Simulation summary

Calculations on triclinic C₈H₆I₄ (space group P1̄) (at 6 GPa) with DFT (LDA) yield a CBM effective mass of 1.53 m0.
Calculations on orthorhombic Al₂OTe₂ (space group Imm2) with DFT-PBEsol yield a CBM effective mass of 0.37 m0.
With DFT-HSE06, we obtain for trigonal ordered ZnS₀.₁₂₅Se₀.₈₇₅ (space group P3m1) a CBM effective mass of 0.14 m0.
Calculations on rhombohedral ordered IrSbTe₀.₂₅S₀.₇₅ (space group R3) with DFT-PBEsol yield a CBM effective mass of 0.67 m0.
Calculations on BaNa2GeSSe3 (space group Cmc21) with DFT-r2SCAN yield a CBM effective mass of 0.50 m0.
Calculations on Pb3HgZn3S7 (space group R3m) with DFT-PBEsol yield a CBM effective mass of 0.83 m0.
With AM05, we obtain for trigonal Mg₂Hg₃ZnS₆ (space group P3m1) (at 2 GPa) a CBM effective mass of 0.12 m0.
With DFT-PBEsol, we obtain for orthorhombic MgCu₂SiS₄ (space group Pmn2₁) (-0.75% biaxial strain in the (100) plane) a CBM effective mass of 0.25 m0.
Calculations on tetragonal AgHg₂AlSe₄ (space group I4̄2m) with DFT-r2SCAN yield a CBM effective mass of 0.06 m0.
Calculations on CuGa2PS2 (space group I-4m2) (+1.5% uniaxial strain along [001]) with DFT-r2SCAN yield a CBM effective mass of 0.18 m0.
With DFT-r2SCAN, we obtain for monoclinic ordered Hg₀.₂Zn₀.₈Se₀.₂Te₀.₈ (space group Cm) a CBM effective mass of 0.09 m0.
With DFT-HSE06, we obtain for Pb2HFBr2 (space group P-4m2) a CBM effective mass of 0.37 m0.
Calculations on monoclinic ordered CsCuCdSe₁.₅S₀.₅ (space group Cm) with DFT-r2SCAN yield a CBM effective mass of 0.31 m0.
Calculations on trigonal BaZrV₂O₈ (space group P3̄m1) with DFT-r2SCAN yield a CBM effective mass of 1.14 m0.
With DFT (LDA), we obtain for orthorhombic BiNO₂F₆ (space group Cmmm) (remark: doubtful: it relaxed to a cell whose proportions differ from the given one's by over 8%) a CBM effective mass of 0.68 m0.
With DFT-r2SCAN, we obtain for tetragonal Sc₄In₃N₇ (space group I4/mmm) (I4/mmm order with 57% unlike pairs) a CBM effective mass of 0.34 m0.
With DFT (LDA), we obtain for C22H8S6 (space group P-1) (at 1 GPa) (remark: doubtful) a CBM effective mass of 8.30 m0.
Calculations on Rb2NbSeCl5 (space group I4mm) with DFT-r2SCAN (remark: doubtful) yield a CBM effective mass of 2.06 m0.
Calculations on tetragonal CO₂ (space group P4₂/mnm) (at 1 GPa) with PBEsol+D3(BJ) yield a CBM effective mass of 0.77 m0.
With r2SCAN+rVV10, we obtain for LiNbO3-type MgTiO3 (space group R3c) (+1.5% uniaxial strain along [1-100]) (remark: doubtful) a CBM effective mass of 1.85 m0.
With DFT (LDA), we obtain for CsSbTe2 (space group R3m) (+3.6% shear strain between [0001] and [11-20]) a CBM effective mass of 0.14 m0.
Calculations on a sheet of CdBr2 with DFT-PBEsol yield a CBM effective mass of 0.35 m0.
Calculations on orthorhombic Cs₂GeClBr₃ (space group Immm) (-1% biaxial strain in the (001) plane) with SCAN yield a CBM effective mass of 0.18 m0.
Calculations on rhombohedral CdSnO₃ (space group R3̄c) with DFT-PBEsol yield a CBM effective mass of 0.14 m0.
With DFT-r2SCAN, we obtain for C6HF2N3O6 (space group C2) (at 1.5 GPa) (remark: doubtful) a CBM effective mass of 3.97 m0.
Calculations on ilmenite-type MgGeO3 (space group R-3) (-1% uniaxial strain along [1-100]) with optPBE-vdW yield a CBM effective mass of 0.34 m0.
Calculations on cubic BeTe (space group F4̄3m) (-1.2% uniaxial strain along [110]) with DFT-HSE06 yield a CBM effective mass of 0.34 m0.
Calculations on corundum-type Ga₂O₃ (+2.4% biaxial strain in the (10-10) plane) with DFT-r2SCAN yield a CBM effective mass of 0.23 m0. As measured, Ga2O3 (alpha (corundum, rhombohedral), R-3c) has an electron mass of 0.297 m_e (film, in the basal plane, infrared ellipsometry).
Calculations on trigonal SrPb₂Te₃ (space group P3̄m1) with MS2 yield a CBM effective mass of 0.19 m0.
With DFT-r2SCAN, we obtain for tetragonal AgHBr₂ (space group I4/mcm) a CBM effective mass of 0.24 m0.
Calculations on monoclinic C₆FI₂N₃O₆ (space group C2) (at 0.5 GPa) with HISS (remark: doubtful) yield a CBM effective mass of 7.04 m0.
With DFT-PBEsol, we obtain for orthorhombic YAuSnS₃ (space group Cmcm) (+1.5% biaxial strain in the (001) plane) (remark: doubtful) a CBM effective mass of 0.41 m0.